DFT results

- alpha-NaAlO2 (R-3m): PBE a-axis lattice constant 2.900 Å, c-axis lattice parameter 16.08 Å, density ρ 3.487 g cm⁻³, mean nearest-neighbour distance 2.058 Å, d_min(O–first shell) 1.956 Å, maximum distance from O to its first-shell neighbors 1.956 Å; vs measured: a = 2.868, c = 15.88 Å (α-NaFeO2 type, high-pressure form, synthesised at 110 kbar and 900 C), density 3.61 g/cm³ (α-NaFeO2 type, high-pressure form, synthesised at 110 kbar and 900 C)
- K2W3O9 (P-3m1): PBEsol a-axis lattice constant 5.493 Å, c-axis lattice parameter 6.732 Å, density ρ 7.304 g cm⁻³, mean nearest-neighbour distance 2.050 Å, d_min(O–first shell) 1.929 Å, maximum distance from O to its first-shell neighbors 1.956 Å
- zirconium niobium nitride Zr₂NbN₃ (#69): PBE a-axis lattice constant 4.534 Å, cell length b 4.536 Å, c-axis lattice parameter 13.63 Å, density ρ 7.520 g cm⁻³, mean nearest-neighbour distance 2.239 Å
- gallium arsenide GaAs, two-dimensional (2D) nanosheet: PBE a-axis lattice constant 4.102 Å, mean nearest-neighbour distance 2.368 Å, z_max − z_min of the atomic positions 0.000 Å
- cesium lutetium tin oxide CsLuSn₂O₆ (#38), at 1.5 gigapascals: r2SCAN a-axis lattice constant 8.107 Å, cell length b 5.752 Å, c-axis lattice parameter 5.867 Å, density ρ 7.785 g cm⁻³, mean nearest-neighbour distance 2.143 Å
- Li₂CaSiO₄ (#121): r2SCAN a-axis lattice constant 5.032 Å, c-axis lattice parameter 6.454 Å, density ρ 2.967 g cm⁻³, mean nearest-neighbour distance 1.813 Å; vs measured: a = 5.047, c = 6.486 Å (diffraction)
- palladium nickel silicide PdNi₃Si₄ (#6), ε_[001] = -1%, uniaxial: PBEsol a-axis lattice constant 5.214 Å, cell length b 3.411 Å, c-axis lattice parameter 5.614 Å, density ρ 6.566 g cm⁻³, mean nearest-neighbour distance 2.295 Å, d_min(Si–first shell) 2.233 Å
- tungsten sulfide WS₃ (#130): PBEsol a-axis lattice constant 5.791 Å, c-axis lattice parameter 11.43 Å, density ρ 4.851 g cm⁻³, mean nearest-neighbour distance 2.196 Å, d_min(S–first shell) 2.113 Å, maximum distance from S to its first-shell neighbors 2.324 Å
- lead zirconium titanium oxide Pb₂ZrTiO₆ (#123): PBEsol a-axis lattice constant 5.684 Å, c-axis lattice parameter 4.061 Å, density ρ 8.220 g cm⁻³, mean nearest-neighbour distance 2.149 Å
- BAs (P63/mmc): r2SCAN+rVV10 a-axis lattice constant 3.368 Å, c-axis lattice parameter 7.514 Å, density ρ 3.858 g cm⁻³, mean nearest-neighbour distance 1.944 Å, d_min(B–first shell) 1.944 Å, maximum distance from B to its first-shell neighbors 1.944 Å; vs measured: BAs (F-43m): density 5.22 g/cm³
- TiRuV₄W₂O₂₀ (#6), ε_[001] = +2.4%, uniaxial: PBE a-axis lattice constant 6.823 Å, cell length b 5.458 Å, c-axis lattice parameter 12.11 Å, density ρ 3.834 g cm⁻³, mean nearest-neighbour distance 1.753 Å, d_min(O–first shell) 1.678 Å
- Co2Cu3 (R-3m), +1.5% biaxial strain in the (0001) plane: PBEsol a-axis lattice constant 2.507 Å, c-axis lattice parameter 30.78 Å, density ρ 9.169 g cm⁻³, mean nearest-neighbour distance 2.504 Å, d_min(Cu–first shell) 2.504 Å, maximum distance from Cu to its first-shell neighbors 2.530 Å
- indium gallium aluminum antimonide In₂GaAlSb₄ (#25), ε_[010] = -3%, uniaxial: r2SCAN a-axis lattice constant 4.497 Å, cell length b 8.714 Å, c-axis lattice parameter 6.450 Å, density ρ 5.344 g cm⁻³, mean nearest-neighbour distance 2.701 Å, d_min(Al–first shell) 2.672 Å
- Mo-Ag compound Mo₇Ag (#12): PBEsol a-axis lattice constant 5.429 Å, cell length b 8.850 Å, c-axis lattice parameter 5.450 Å, density ρ 10.46 g cm⁻³, mean nearest-neighbour distance 2.667 Å, β (conventional cell) 109.1 °
- cesium rubidium manganese oxide Cs₄Rb₂Mn₂O₇ (#14): PBE+U a-axis lattice constant 7.204 Å, cell length b 9.852 Å, c-axis lattice parameter 12.26 Å, β (conventional cell) 125.0 °
- strontium titanium oxide SrTiO₃ (#127), (110) plane strained biaxially by -0.8%: PBEsol a-axis lattice constant 5.501 Å, c-axis lattice parameter 3.865 Å, density ρ 5.210 g cm⁻³, mean nearest-neighbour distance 2.097 Å, d_min(O–first shell) 1.932 Å, maximum distance from O to its first-shell neighbors 1.957 Å; vs measured: unstrained SrTiO3 (Pm-3m): density 5.117 g/cm³ (single crystal)
- PtOTe (#156): r2SCAN+rVV10 a-axis lattice constant 3.641 Å, c-axis lattice parameter 4.304 Å, density ρ 11.38 g cm⁻³, mean nearest-neighbour distance 2.407 Å
- MgBi2TiO6 (R-3), -3% biaxial strain in the (0001) plane: PBEsol a-axis lattice constant 5.467 Å, c-axis lattice parameter 13.56 Å, density ρ 8.320 g cm⁻³, mean nearest-neighbour distance 2.029 Å, d_min(Ti–first shell) 1.944 Å, maximum distance from Ti to its first-shell neighbors 1.944 Å
- niccolite (NiAs): PBE a-axis lattice constant 3.650 Å, c-axis lattice parameter 5.042 Å, density ρ 7.628 g cm⁻³, mean nearest-neighbour distance 2.456 Å; vs measured: a = 3.618, c = 5.034 Å (niccolite, 298 K, X-ray diffraction), density 7.776 g/cm³ (niccolite, 298 K, X-ray diffraction)
- Co-Pt-Ni compound CoPt₂Ni (#8): PBEsol a-axis lattice constant 8.793 Å, cell length b 2.668 Å, c-axis lattice parameter 4.505 Å, density ρ 16.27 g cm⁻³, mean nearest-neighbour distance 2.568 Å, β (conventional cell) 101.4 °
- magnesium praseodymium iron carbide Mg₁₅Pr₆Fe₈C (#225): PBE a-axis lattice constant 13.65 Å
- HT-clinoenstatite MgSiO₃, (010) plane strained biaxially by -0.5%: PBE a-axis lattice constant 9.465 Å, cell length b 8.974 Å, c-axis lattice parameter 5.031 Å, density ρ 3.203 g cm⁻³, mean nearest-neighbour distance 1.711 Å, d_min(O–first shell) 1.603 Å; vs measured: unstrained MgSiO3 (enstatite, Pbca): density 3190 kg/m³
- hafnium zirconium oxide HfZrO₄ (#115), (001) plane strained biaxially by +1%: PBEsol a-axis lattice constant 3.605 Å, c-axis lattice parameter 5.134 Å, density ρ 8.306 g cm⁻³, mean nearest-neighbour distance 2.077 Å, d_min(Hf–first shell) 2.071 Å, maximum distance from Hf to its first-shell neighbors 2.071 Å
- In₅PSb₄ (#160): PBE a-axis lattice constant 4.600 Å, c-axis lattice parameter 56.36 Å, density ρ 5.266 g cm⁻³, mean nearest-neighbour distance 2.781 Å